DFT results

Crystal, Space group, Case, lab value, Theory, Remark, Result
(112̄0)-oriented Ti₂CS MAX phase surface, -, 4.7 Å thick, -, DFT-PBEsol, doubtful, average DOS within approximately ±0.2 eV of the Fermi level 0.393 states/eV per atom
MgCdTe2, R3m, "(11-20) surface, 4.6 Å film", -, DFT-PBEsol, -, E_vac − E_CBM 3.27 eV
(112̄0)-oriented rhombohedral sodium niobate surface, "R3c, no. 161", 11.0 Å thick, -, BLYP, -, ionization potential (IP) 6.16 eV
cubic potassium hexahydridoplatinate, "Fm3̄m, no. 225", "neutral K vacancy (V_{K}), 36-site supercell, all Δμ = 0 relative to the elemental phases", -, MS2, doubtful: it includes the strain energy of another functional's geometry, ΔE_f 5.10 eV
(010)-oriented orthorhombic zirconium digermanide surface, "Cmcm, no. 63", 22.3 Å thick, -, DFT-PBEsol, -, surface energy σ 1.45 J/m^2
cubic TiNbCo₄, "F4̄3m, no. 216", "neutral H in an interstitial position (Hᵢ), calculated in a cell of 24 atoms", -, DFT-r2SCAN, doubtful, total magnetic moment per cell 21.69 μB
rhombohedral Mg₂Hg₂TeSe₃, "R3m, no. 160", "I substitutional on Se (I_{Se}) (site 2 of 3), substituted fraction x = 1/12", -, DFT-PBEsol, -, unit cell dimension a 4.418 Å; lattice constant c 42.31 Å; average distance from the dopant site to its 4 nearest neighbors 3.007 Å; volume change per atom 2.533 %
TaNbAsP, Imm2, "(010) surface, 8.5 Å film", -, DFT-PBE, -, average DOS within approximately ±0.2 eV of the Fermi level 0.700 states/eV per atom
Al4SiO8, C2/m, -, -, RPBE, -, hole effective mass (harmonic mean over directions) 4.499 m_0
tetragonal Al₂Ir, "P4/mmm, no. 123", "Ni substitutional on Ir (Ni_{Ir}), substituted fraction x = 1/8", -, DFT-PBEsol, -, average DOS within approximately ±0.4 eV of the Fermi level 0.350 states/eV per atom
trigonal KTlTiF₆, "P3m1, no. 156", -, -, DFT-PBE, -, atomic volume 16.5 Å3/atom
galena (PbS), Fm-3m, "(001) surface, 12.0 Å film", PbS (Fm-3m): ionisation energy = 5 eV (photoemission threshold), DFT-PBEsol, -, ionization potential (IP) 4.42 eV
(001)-oriented cubic zirconium nitride surface, -, 20.5 Å thick, ZrN (Fm-3m): work function = 3.9 eV, optB88-vdW, -, E_vac − E_F 2.21 eV
(010)-oriented monoclinic BaSnO₂ surface, "P2₁/c, no. 14", 10.9 Å thick, -, DFT-PBEsol, -, ⟨d_NN⟩ 2.203 Å; film thickness (nucleus to nucleus) 8.231 Å; minimum interatomic distance 2.051 Å
zinc rhodium oxide spinel, -, -, volume = 11.12 Å³/atom (diffraction), DFT-PBE, -, atomic volume 11.4 Å3/atom
Ga2AlAs3, Imm2, "(100) surface, 10.2 Å film", -, PBEsol+D3(BJ), -, computed minimum direct band gap 1.208 eV
PdSn, -, "(100)-oriented slab, approximately 9 Å thick", -, PW91, -, average DOS within approximately ±0.2 eV of the Fermi level 0.418 states/eV per atom
orthorhombic germanium monosulfide, -, "free-standing 2D crystal, layer number N = 1", "GeS (orthorhombic (GeS-type, Pnma)): ionisation energy = 5.7 eV (photoemission)", DFT (LDA), -, ionization potential (IP) 5.16 eV
hexagonal gallium nitride, -, "neutral N vacancy (V_{N}), calculated in a cell of 36 atoms", -, DFT (LDA), doubtful, total magnetic moment per cell 0.467 μB; largest on-site spin moment 0.030 μB
Rh2O3(II)-type indium oxide, -, -, "In2O3 (cubic, Ia-3): electron mass = 0.3 m_e", DFT-r2SCAN, -, electron effective mass 0.17 m_0
triclinic HfPbGeSiO₈, "P1̄, no. 2", -, -, PBE0@PBE, -, computed bandgap energy 3.57 eV
(010)-oriented orthorhombic TiPtSi surface, "Pnma, no. 62", 7.6 Å thick, -, DFT-r2SCAN, -, E_vac − E_F 4.72 eV
orthorhombic WHf₂VO₈, "C222, no. 21", -, -, DFT-PBEsol, -, atomic volume 12.9 Å3/atom
(110)-oriented face-centered cubic tin surface, -, 8.5 Å thick, -, DFT-PBE, -, ⟨d_NN⟩ 3.189 Å; film thickness (nucleus to nucleus) 6.265 Å; minimum interatomic distance 3.132 Å
hexagonal RhCo, "P6₃/mmc, no. 194", -, -, MACE-MPA-0 (machine-learned potential), -, heat of formation 0.06 eV per atom
(110)-oriented tetragonal Ca₃CdO₄ surface, "P4/mmm, no. 123", 11.9 Å thick, -, DFT-PBEsol, -, surface energy σ 0.70 J/m^2
orthorhombic Nb₂W₃, "Fmmm, no. 69", -, -, r2SCAN+D3(BJ)-ATM, -, average DOS within approximately ±0.4 eV of the Fermi level 0.523 states/eV per atom
(100)-oriented tetragonal ordered HgSe₀.₈Te₀.₂ surface, "I4̄m2, no. 119", 8.8 Å thick, -, DFT-HSE06, -, E_vac − E_CBM 4.45 eV
LiC6, P6/mmm, "neutral Li vacancy, 42-atom cell, Li-rich", -, DFT-PBEsol, -, ΔE_f 0.28 eV
tetragonal WMoGe₂Si₂, "P4mm, no. 99", -, -, DFT-PBE, -, atomic volume 14.5 Å3/atom
(010)-oriented orthorhombic magnesium silicon arsenide surface, "Pna2₁, no. 33", 4.2 Å thick, -, PET-OMAD-S (machine-learned potential), -, surface energy σ 0.58 J/m^2
B2NP, P3m1, -, -, WC, -, electron effective mass 0.41 m_0